According to DFT (PBEsol), TaMnIr2 (P4/mmm) has a lattice parameter along the a axis of 3.873 Å, a c lattice constant of 3.763 Å, a D_calc of 18.24 g/cm3, a mean distance to the closest neighbouring atom of 2.700 Å and an average bond length from Ir to its 12 closest atoms of 2.713 Å.
At the r²SCAN+D3(BJ)-ATM level, thortveitite (Sc2Si2O7) (C2/m) shows a volume of 11 Å³ per atom. When it is measured, the volume is 11.47 Å³/atom (diffraction).